When rhombohedral MgZnO2 (space group R-3m) ((0001) biaxial strain, ε = -1.6%) is calculated with DFT-PBE, the lowest zone-center optical phonon frequency (negative if imaginary) is 158.5 1/cm, the one-third of the trace of the high-frequency dielectric tensor is 4.010, the isotropically averaged refractive index n(λ → ∞) is 2.002 and the birefringence Δn (ne − no) is 0.000.
When PdCd (space group P-6m2) is calculated with DFT-PBE, the elastic stiffness coefficient c13 is 92.33 GPa, the elastic stiffness coefficient c33 is 201.6 GPa, the elastic stiffness coefficient c44 is 44.41 GPa, the Hill-averaged Poisson ratio is 0.366, the polycrystalline longitudinal sound velocity is 3.737 km s⁻¹ and the polycrystalline transverse sound velocity is 1.716 km s⁻¹.
We ran DFT-PBEsol on tetragonal Sr4Al2TaNbO12 (space group I4/mmm) (remark: doubtful) and found that its harmonic mean of the directional hole effective masses is 1.361 m0.
When orthorhombic YReRu2Si2 (space group Cmmm) (+1% axial strain in the [100] direction) is calculated with DFT-PBE, the average volume per atom is 16.5 Å3/atom.
We ran r2SCAN+rVV10 on orthorhombic TaW2MoSe8 (space group Pmm2) (remark: doubtful: it includes the strain energy of another functional's geometry) and found that its formation enthalpy is -0.70 eV/atom.
We ran PET-OMAD-S (machine-learned potential) on Sn3PtS8 (space group R-3m) and found that its bulk modulus B0 is 41 GPa.
We ran DFT-PBEsol on LiScN2I2 (space group P21/c) and found that its formation enthalpy is -0.87 eV/atom.
Measurements on La2O3 (Ia-3) find a volume of 18.62 Å³/atom (diffraction). When cubic La2O3 (space group Ia-3) is calculated with DFT-PBE, the average volume per atom is 18.5 Å3/atom.
When orthorhombic CoNiCu2 (space group Pmm2) (+0.5% axial strain in the [001] direction) is calculated with DFT-PBE, the density of states within about 0.2 eV of the Fermi energy is 0.986 states/eV per atom, the Fermi velocity averaged over the Fermi surface is 2.610 10⁵ m/s, the spin polarization P close to the Fermi level is -60.95 %, the largest local spin magnetic moment μ_spin is 1.665 μB, the total energy per atom referenced to zero strain is 0.126 meV atom⁻¹ and the σ (uniaxial, tension positive) is 1.084 GPa.
We ran optB88-vdW on trigonal InGa3Se2S2 (space group P3m1) and found that its lowest zone-center optical phonon frequency (negative if imaginary) is 16.35 1/cm.
We ran WC on tetragonal NbTiN2 (space group P4/mmm) and found that its calculated E_gap is 0.00 eV.
When ZnHgS2 (space group P3m1) is calculated with HSE06@PBE, the calculated E_gap is 1.45 eV.
When trigonal SnZr2WS8 (space group P3m1) is calculated with DFT (LDA), the density of states within about 0.4 eV of the Fermi energy is 0.209 states/eV per atom.
When orthorhombic In4Al2B2Sb3As5 (space group Amm2) is calculated with MACE-MPA-0 (machine-learned potential), the formation enthalpy is 0.00 eV/atom.
As measured, unstrained CrMnO4 (Cmcm) has a volume of 12.84 Å³/atom (298 K, diffraction). We ran DFT-PBEsol on monoclinic CrMnO4 (space group P2_1/m) (+1.6% axial strain in the [001] direction) and found that its average volume per atom is 10.1 Å3/atom.
When orthorhombic Cs2Pb2ClBr5 (space group Fmm2) is calculated with DFT (LDA), the average volume per atom is 36.0 Å3/atom.
In experiments on unstrained CoNi3 (Fm-3m), the ordered moment is 1.9 μB (for Co, neutron diffraction). When CoNi3 (space group R-3m) (-1% uniaxial strain along [0001]) is calculated with WC, the density of states within about 0.2 eV of the Fermi energy is 1.218 states/eV per atom, the Fermi velocity averaged over the Fermi surface is 2.951 10⁵ m/s, the spin polarization P close to the Fermi level is -72.94 % and the largest local spin magnetic moment μ_spin is 1.668 μB.
Measurements on MgO (rock salt, Fm-3m) find a band gap of 7.7 eV. When MgO (space group Pm-3n) is calculated with DFT (LDA), the calculated E_gap is 2.87 eV.
When orthorhombic HfWTi2O8 (space group Cmm2) is calculated with PET-OMat-S (machine-learned potential), the average volume per atom is 11.6 Å3/atom.
We ran DFT-PBEsol on trigonal WMoB4 (space group P-3m1) (+2.4% biaxial (0001) strain at constant perpendicular cell length) and found that its mean NN distance is 1.965 Å, its minimum first-shell distance around B is 1.775 Å and its maximum first-shell bond length around boron is 1.894 Å.
When monoclinic TaNb5N6 (space group C2/m) ((001) biaxial strain, ε = -2%) is calculated with DFT-PBEsol, the lattice parameter along the a axis is 15.74 Å, the cell length b is 3.014 Å, the c is 5.495 Å, the crystallographic density Dx is 9.849 g/cm^3, the mean NN distance is 2.135 Å and the minimum first-shell distance around N is 2.093 Å.
We ran DFT (LDA) on hexagonal AlBNP (space group P-6m2) (-1.5% axial strain in the [11-20] direction) (remark: doubtful: the gap is so narrow that the bands may be crossed or inverted) and found that its calculated E_gap is 0.10 eV.
When tetragonal Mn3Co3Pt2 (space group P-4m2) is calculated with PET-OMat-S (machine-learned potential), the elastic stiffness coefficient c44 is 113.4 GPa.
When tetragonal K2Ag2SeTe (space group P4mm) is calculated with DFT-r2SCAN (remark: without LO-TO splitting), the top zone-centre optical mode is 141 1/cm.
When orthorhombic KLaTi2O6 (space group Pmm2) (shear strain of +1.8% between the [001] and [010] directions) is calculated with DFT-PBEsol, the total energy per atom referenced to zero strain is 1.192 meV atom⁻¹ and the shear stress σs is 1.793 GPa.
When ZnGa2S2Se2 (space group C2) is calculated with HSE06@PBE, the calculated E_gap is 2.77 eV.
We ran AM05 on orthorhombic Mg3ZnS4 (space group Cmmm) (at 6 GPa) (remark: doubtful: it includes the strain energy of another functional's geometry) and found that its enthalpy difference with respect to the R-3m structure is 3.62 meV atom⁻¹.
When cubic CdSc2O4 (space group Fd-3m) is calculated with MACE-MPA-0+D3(BJ) (machine-learned potential), the polycrystalline longitudinal sound velocity is 6.607 km s⁻¹, the polycrystalline transverse sound velocity is 3.239 km s⁻¹ and the Debye temperature ΘD from the average sound velocity is 460.3 K.
We ran DFT-PBE on LiInS2 (space group Pna21) (+2.25% shear strain between [100] and [010]) and found that its mean NN distance is 2.464 Å, its minimum first-shell distance around S is 2.449 Å and its maximum first-shell bond length around sulfur is 2.502 Å.
We ran DFT-PBEsol on hexagonal Y3CCl5 (space group P-62m) and found that its conduction-band effective mass is 0.38 m0.
When orthorhombic W2MoO9 (space group Cmmm) is calculated with PET-OMat-S (machine-learned potential), the average volume per atom is 15.5 Å3/atom.
We ran PET-MAD-S 1.6+D3(BJ) (machine-learned potential) on LuScInN3 (space group Imm2) and found that its lowest zone-center optical phonon frequency (negative if imaginary) is 120.5 1/cm.